Formula, Space group, System, experimental value, Method, Result
BaSrTe2(110) slab, P4/mmm, 17.0 Å thick, -, r2SCAN, IP 4.53 eV
delafossite AgInO2, -, -, volume 14.63 Å³/atom (diffraction), PBEsol, volume per atom 14.6 Å^3/atom